DFT results

Compound; Symmetry; Functional; Volume [Å³/atom]; measured
SnO2; C2/m; PET-OMat-S+D3(BJ) (machine-learned potential); 14.4; SnO2 (P42/mnm): volume = 11.91 Å³/atom (diffraction)